With BEEF-vdW, we obtain for NH₆AsO₄ (monoammonium arsenate) in I4̄2d an atomic volume of 10.0 Å^3/atom. In the lab, NH6AsO4 (I-42d) shows a volume of 9.53 Å³/atom (diffraction). With r2SCAN+D3, we obtain for Magnéli phase W₁₀O₂₉ an atomic volume of 13.8 Å^3/atom. In the lab, it shows a volume of 13.67 Å³/atom (diffraction). With optB86b-vdW, we obtain for pyrite-type rhodium diselenide a formation enthalpy of -0.42 eV per atom. Calculations on akimotoite (MgSiO3) in R-3 with r2SCAN+D4 yield an elastic constant C33 of 383 GPa, an elastic constant C44 of 112 GPa and an elastic constant C66 of 158 GPa. In the lab, it shows a C33 of 382 GPa (ilmenite, single crystal), a C44 of 106 GPa (ilmenite, single crystal) and a C66 of 152 GPa (ilmenite, single crystal). Calculations on Ce15B8N25 in R-3c with revPBE yield an a of 14.233 Å and a unit-cell edge length c of 20.999 Å. Measurements on it find a = 14.5, c = 21.155 Å (diffraction). Calculations on filled skutterudite CeRu₄Sb₁₂ with BLYP yield an aggregate shear modulus of 48.5 GPa, an orientation-averaged Young's modulus of 120 GPa, a ν_iso of 0.238, an elastic constant C11 of 161 GPa, an elastic constant C12 of 34.2 GPa and an elastic constant C13 of 34.2 GPa. When it is measured, the C11 is 155 GPa (filled skutterudite, single crystal, 4.2 K, ultrasonic phase comparison). With rev-vdW-DF2, we obtain for Cs₂MgGe₃Se₈ in P2₁2₁2₁ an atomic volume of 30.9 Å^3/atom. As measured, it has a volume of 30.95 Å³/atom (293 K, diffraction). With BEEF-vdW, with its ensemble's spread, we obtain for C40 VSi2 in P6422 a formation enthalpy of -0.47 eV per atom. In the lab, it shows a formation enthalpy of -30 kcal/mol, or -0.434 eV/atom (298 K). With r2SCAN+rVV10, we obtain for Eu₂ZnGe₂OS₆ in P4̄2₁m a theoretical E_gap of 0.14 eV. Measurements on Eu2ZnGe2OS6 (P-421m) find a band gap of 2.35 eV (powder, diffuse reflectance). With r2SCANh, we obtain for trigonal Te in P3121 a theoretical direct gap E_g^dir of 1.20 eV. As measured, Te (P3121) has a band gap of 0.33 eV (bulk). Calculations on 3C-SiC in F-43m with BEEF-vdW yield an elastic constant C33 of 388 GPa, an elastic constant C44 of 245 GPa and an elastic constant C66 of 245 GPa. In experiments on SiC (F-43m), the C44 is 256 GPa (β, single crystal, 298 K). With AM05, we obtain for L12 Zr₃Al an a of 4.330 Å. Experiment gives it a = 4.37 Å (L1_2). Calculations on CoPS₃ (cobalt thiophosphate) in C2/m with r2SCAN+D4 yield a formation enthalpy of -0.38 eV per atom. With B3LYP, we obtain for C15 Laves phase CeIr₂ a Ce spin magnetic moment m_s of 1.01 μ_B. Calculations on BaSn5 in P6/mmm with vdW-DF2 yield an atomic volume of 34.9 Å^3/atom. With AM05, we obtain for NaSc(SeO₃)₂ in Pnma a theoretical E_gap of 3.88 eV. Measurements on it find an optical gap of 5.5 eV (298 K, UV-vis diffuse reflectance). With HSE06 with spin-orbit coupling, we obtain for CsCu₂I₃ in Cmcm (on the r2SCAN+rVV10 structure) a theoretical direct gap E_g^dir of 3.11 eV. With B3LYP, we obtain for Fe₂(SeO₃)₃ (iron(III) selenite) in P6₃/m a formation enthalpy of -1.11 eV per atom. In the lab, Fe2(SeO3)3 (phase not stated) shows a formation enthalpy of -1706.2 kJ/mol (298 K). With GGA-PBE, we obtain for layered perovskite lanthanum dititanate in P2₁ a high-frequency relative permittivity of 5.53. Calculations on Na₃WO₄Cl in P4/nmm with rev-vdW-DF2 yield an a of 7.511 Å and a unit-cell edge length c of 5.334 Å. As measured, it has a = 7.518, c = 5.36 Å (293 K, diffraction). With vdW-DF3-opt2, we obtain for InPS₄ in I4̄ an atomic volume of 23.9 Å^3/atom. Experiment gives it a volume of 23.87 Å³/atom (diffraction). Calculations on B2 YMg with PBE0 yield an atomic volume of 27.8 Å^3/atom. When it is measured, the volume is 27.37 Å³/atom (diffraction). Calculations on Mg₇Si₄O₁₄(OH)₂ in C2 with rev-vdW-DF2 yield an atomic volume of 9.4 Å^3/atom. Measurements on Mg7Si4O14(OH)2 (Pmma) find a volume of 9.28 Å³/atom (diffraction). Calculations on antifluorite sodium monosulfide with PET-OMat (a learned potential that was trained on PBE), at its own relaxed structure and not DFT's yield an atomic volume of 23.6 Å^3/atom. As measured, it has a volume of 23.39 Å³/atom (diffraction).